First-principles data

r2SCAN meta-GGA predicts that Fe2Rh3 (space group I4/mmm, #139) has a cell volume per atom of 14 Å3/atom.

r2SCAN meta-GGA gives perovskite LiNiH3 a cell volume per atom of 7 Å3/atom.

r²SCAN+rVV10 gives YScSe3 (space group Cmcm, #63) a cell volume per atom of 23 Å3/atom.

r²SCAN+U predicts that NiO(OH) (space group P-3m1, #164) has a cell volume per atom of 8 Å3/atom.

r2SCAN meta-GGA predicts that KCu3Se2 (space group C2/m, #12) has a cell volume per atom of 20 Å3/atom.

GGA-PBE gives Cu3TaSe2S2 (space group P-4m2, #115) a cell volume per atom of 22 Å3/atom.

r2SCAN meta-GGA gives Li2HfTaO4 (space group I-4m2, #119) a cell volume per atom of 10 Å3/atom.

r²SCAN+U gives MnFe2V3O12 (space group Cc, #9) a cell volume per atom of 10 Å3/atom.

r2SCAN meta-GGA predicts that BaAu(CN)3 (space group P4/nmm, #129) has a cell volume per atom of 19 Å3/atom.

r2SCAN meta-GGA predicts that RbRaTeI (space group F-43m, #216) has a cell volume per atom of 51 Å3/atom.

r2SCAN meta-GGA predicts that beta′-AgZn (space group Pm-3m) has a cell volume per atom of 15 Å3/atom. Experimentally, AgZn (Pm-3m) has a volume of 15.72 Å³/atom (diffraction).

r2SCAN meta-GGA gives ordered GeSe0.5S1.5 (space group C2, #5) a cell volume per atom of 25 Å3/atom.

r²SCAN+U predicts that Na2MnRuO4 (space group C2/m, #12) has a cell volume per atom of 11 Å3/atom.

r²SCAN+U predicts that Rb3Co2O5 (space group Cmc21) has a cell volume per atom of 19 Å3/atom.

r2SCAN meta-GGA gives CrNiRh (space group P4/mmm) a cell volume per atom of 12 Å3/atom.

r2SCAN meta-GGA gives Ba5PdCdPb (space group Fmmm) a cell volume per atom of 41 Å3/atom.

r²SCAN+rVV10 predicts that KPaCl6 (space group F-43m, #216) has a cell volume per atom of 33 Å3/atom.

HSE06 hybrid DFT gives TlAlO2 (space group Fd-3m, #227) a cell volume per atom of 16 Å3/atom. When TlAlO2 (R-3m) is measured, the volume is 14.90 Å³/atom (diffraction).

r²SCAN+rVV10 predicts that Rb4BaS3 (space group Imm2, #44) has a cell volume per atom of 41 Å3/atom.

GGA-PBE gives hexagonal TiB2 a cell volume per atom of 9 Å3/atom. As measured, it has a volume of 8.59 Å³/atom (diffraction).

r2SCAN meta-GGA predicts that LiCrS2 (space group Fd-3m, #227) has a cell volume per atom of 16 Å3/atom. Measurements on LiCrS2 (P-3m1) find a volume of 15.57 Å³/atom (diffraction).

GGA-PBE predicts that CaReMnB6 (space group Imm2) has a cell volume per atom of 10 Å3/atom.

r2SCAN meta-GGA predicts that CsRbPt (space group Pnma, #62) has a cell volume per atom of 38 Å3/atom.

r2SCAN meta-GGA gives Eu3BN2Br3 (space group R-3m, #166) a cell volume per atom of 27 Å3/atom.